Simulation summary

r²SCAN gives In7AlP7As (Pm) (+1% biaxial strain in the (001) plane) an a-axis length of 7.266 Å, a lattice parameter b of 4.195 Å, a unit-cell edge length c of 13.71 Å, a calculated density of 4.533 g/cm³, an average nearest-neighbor distance ⟨d$_{NN}$⟩ of 2.520 Å and a shortest In nearest-neighbour distance of 2.536 Å. LDA gives Al$_{2}$PAs (No. 216) (remark: doubtful: it includes the strain energy of another functional's geometry) a configurational energy (P$\bar{4}$m2 ordering taken as zero) of 1.549 meV atom⁻¹. Experimentally, BaRuO3 (Pm-3m) has a saturation moment per atom of 0.16 μB (3C cubic perovskite). LDA gives cubic perovskite BaRuO$_{3}$ (No. 221) a magnetic moment per atom of 0.29 Bohr magnetons per atom. GGA-PBEsol predicts that CoNiCu2 (P3m1) (-1.6% biaxial strain in the (0001) plane) has a relative change in the (0001) interplanar spacing of 1.017 %. In the lab, CdO (rocksalt, Fm-3m) shows a highest zone-centre phonon of 262 cm⁻¹ (infrared measurements). r²SCAN predicts that CdO (No. 216) (remark: without LO-TO splitting) has a highest phonon wavenumber at q = 0 (without LO–TO splitting) of 343 cm^-1. Experimentally, InGaO3 (β-Ga2O3 type, C2/m) has a band gap of 3.3 eV (approximate). GW (G0W0 from PBE) predicts that InGaO$_{3}$ (No. 155) has a computed bandgap of 3.09 eV. PW91 gives PbB$_{2}$SnO$_{6}$ (No. 148) a computed bandgap of 3.31 eV. LDA predicts that TaGe$_{2}$Sb (No. 156) (on the lattice of VGe2Sb) has a DOS within ~0.4 eV of E$_{F}$ of 0.553 states/eV per atom. MACE-MPA-0 (machine-learned potential) gives Ag$_{2}$GeO$_{3}$ (No. 36) a compression modulus of 60 GPa. GGA-PBEsol predicts that SnGeSiN$_{4}$ (No. 6) (-1.2% biaxial strain in the (100) plane) has an electron band mass of 0.30 m_e. WC predicts that Sn$_{3}$GeSi$_{2}$N$_{8}$ (No. 5) (-0.8% uniaxial strain along [010]) has a direction-averaged hole mass m$_{h}$ (harmonic mean) of 1.493 m_e. PET-OMat-S (machine-learned potential) gives HfZrO$_{4}$ (No. 59) (-1.6% biaxial strain in the (001) plane) an energy relative to the unstrained structure of 10.26 meV atom⁻¹ and a mean in-plane stress (negative in compression) of -9.182 GPa. rigid-ion Morse (force field) gives ZrTi$_{3}$O$_{8}$ (No. 8) (+2% biaxial strain in the (010) plane) a volume of 12.5 A^3/atom. PBE0@PBE gives BaSrZr$_{2}$O$_{6}$ (No. 123) a computed min. direct gap of 6.142 eV. GGA-PBE predicts that Ni$_{2}$GaSb (No. 31) (+2.4% biaxial strain in the (001) plane) has a DOS within ~0.2 eV of E$_{F}$ of 0.374 states/eV per atom, an energy relative to the unstrained structure of 5.872 meV atom⁻¹ and a mean in-plane stress (negative in compression) of 2.368 GPa. GGA-PBE gives a sheet of Tl$_{2}$Ga$_{2}$S$_{3}$Te an average nearest-neighbor distance ⟨d$_{NN}$⟩ of 2.493 Å, a thickness between the outermost atoms of 5.750 Å, an a-axis length of 3.944 Å and a lattice parameter b of 13.70 Å. As measured, LaCr4Cu3O12 (Im-3) has an ordered moment of 1.6 μB (for Cr, 5 K, neutron powder diffraction). PBE+U gives LaCr$_{4}$Cu$_{3}$O$_{12}$ (No. 71) a largest on-site spin moment of 2.830 μ_B. PET-MAD-S 1.6 (machine-learned potential) gives Zr2NbCN2 (Immm) a lowest zone-center optical phonon frequency (negative if imaginary) of 145.2 cm^-1. Experiment gives NiSi (Pnma) a = 5.15, b = 3.35, c = 5.6 Å (powder, X-ray diffraction, on the paper's own axes). Experiment gives unstrained NiSi (orthorhombic, Pnma) a density of 5.92 g/cm³ (theoretical density). GGA-PBEsol predicts that MnP-type NiSi (No. 62) (+0.8% biaxial strain in the (001) plane) has an a-axis length of 5.158 Å, a lattice parameter b of 3.379 Å, a unit-cell edge length c of 5.461 Å, a calculated density of 6.056 g/cm³, an average nearest-neighbor distance ⟨d$_{NN}$⟩ of 2.271 Å and a shortest Si nearest-neighbour distance of 2.271 Å. WC predicts that CsAuCuI$_{3}$ (No. 40) has a volume of 33.9 A^3/atom. Measurements on CdTe (F-43m) find a Poisson's ratio of 0.41 (zincblende), a longitudinal speed of sound of 3.4 km/s (zincblende, 300 K), a transverse speed of sound of 1.7 km/s (zincblende, 300 K) and a Debye temperature of 162 K (cubic, 300 K). GGA-PBEsol predicts that zinc-blende CdTe has a Poisson's ratio (Hill) of 0.344, a polycrystalline longitudinal elastic wave velocity v$_{l}$ of 3.233 km s⁻¹, a polycrystalline shear wave velocity of 1.575 km s⁻¹ and a Debye temperature from elastic wave velocities of 162.8 K. GGA-PBEsol gives CuGaW2O8 (P2) an electron band mass of 1.58 m_e. GFN1-xTB (tight binding) gives WSSe (No. 164) a volume of 17.9 A^3/atom. r²SCAN gives AgNiZr$_{2}$F$_{11}$ (No. 12) a largest on-site spin moment of 1.800 μ_B. GGA-PBE predicts that Lu2AgGa (P4/mmm) (at 6 GPa) has a DOS within ~0.2 eV of E$_{F}$ of 0.544 states/eV per atom. LDA gives Al4HfZrC5 (R3m) (at 6 GPa) an a-axis length of 3.273 Å, a unit-cell edge length c of 40.09 Å, a calculated density of 5.862 g/cm³, an average nearest-neighbor distance ⟨d$_{NN}$⟩ of 2.048 Å, a shortest Al nearest-neighbour distance of 1.909 Å and a longest center-to-vertex distance in the Al coordination polyhedron of 2.135 Å. r²SCAN gives W$_{3}$Mo$_{5}$N$_{8}$ (No. 12) an a-axis length of 12.45 Å, a lattice parameter b of 2.845 Å, a unit-cell edge length c of 9.872 Å, a calculated density of 11.84 g/cm³, an average nearest-neighbor distance ⟨d$_{NN}$⟩ of 2.155 Å and a lattice angle β of the conventional cell of 113.5 degrees. In the lab, LiPt3B (P-62m) shows a volume of 13.63 Å³/atom (diffraction). r²SCAN gives LiPt3B (P6/mmm) a volume of 14.3 A^3/atom. PET-OMat-S (machine-learned potential) predicts that CuSiP$_{2}$ (No. 122) (+2.4% biaxial strain in the (001) plane) has an energy relative to the unstrained structure of 5.935 meV atom⁻¹ and a mean in-plane stress (negative in compression) of 2.231 GPa. GGA-PBEsol gives PrPt$_{4}$In (No. 216) (+1% biaxial strain in the (001) plane) a magnetic moment per atom of 0.33 Bohr magnetons per atom. r²SCAN+SOC gives YTaSe₂Te₂ (P6̄m2) a computed bandgap of 0.00 eV. As measured, Si (Fd-3m) has a band gap of 1.12 eV (diamond structure). rev-vdW-DF2 gives diamond cubic Si a computed bandgap of 0.69 eV.